| compound | symmetry | system | theory | remark | result | measured |
|---|---|---|---|---|---|---|
| CoAuIn5Sn | P4mm, No. 99 | under an applied pressure of 1.5 GPa | DFT (PBEsol) | - | calculated band gap 0.0 eV | - |
| SnF2 | P42/mnm | - | DFT (PBEsol) | - | lowest optical phonon at the zone centre (negative if imaginary) -142.0 cm⁻¹; mean electronic relative permittivity 3.774; long-wavelength refractive index (mean over directions) 1.943 | - |
| TiGeSiO6 | P2, No. 3 | [010] axis strained uniaxially by -3% | HSE06 hybrid DFT | - | calculated band gap 6.1 eV | - |
| AgNaO | P4/mmm, No. 123 | under an applied pressure of 2.5 GPa | r2SCAN meta-GGA | - | volume 15 Å³ per atom | AgNaO (I-4m2) at ambient pressure: volume = 17.37 Å³/atom (diffraction) |
| wurtzite gallium(III) antimonide | P63mc, No. 186 | [1-100]–[11-20] shear strain: +3.38% | PBEsol+D3 | - | lowest optical phonon at the zone centre (negative if imaginary) 33.38 cm⁻¹ | - |
| rock-salt tantalum monocarbide | - | -2.4% (001) biaxial strain, out-of-plane dimension fixed | PET-OMAD-S (machine-learned potential) | - | energy relative to the unstrained cell 33.70 meV/atom; mean in-plane stress, positive in tension -21.86 GPa | - |
| NbRuCo | Imma, No. 74 | +1% (100) biaxial strain | DFT (PBEsol) | - | longest distance from Co to its first shell of neighbours 2.455 Å; strain normal to the (100) plane -0.872 % | - |
| ZrTiSi4 | F222, No. 22 | - | DFT (PBEsol) | - | density of states within about 0.2 eV of the Fermi level 0.365 states/eV per atom | - |
| cubic perovskite barium titanium oxide | - | [001] axis strained uniaxially by +1% | GW (G0W0@PBE) | - | calculated smallest direct gap 3.148 eV | unstrained BaTiO3 (Pm-3m): band gap = 3.41 eV (thermal gap from high-temperature equilibrium conductivity (above 600 C), conductivity minimum vs PO2) |
| Hf2ZrSe6 | - | sheet | r2SCAN meta-GGA | - | electron affinity 5.0 eV | - |
| SrZrTe3 | P63/mmc | on the lattice of BaZrTe3 | DFT (PBE) | doubtful | density of states within about 0.2 eV of the Fermi level 0.410 states/eV per atom | - |
| Ga5PSb4 | P4/mmm | at 3 GPa | r2SCAN meta-GGA | - | volume 21 Å³ per atom | - |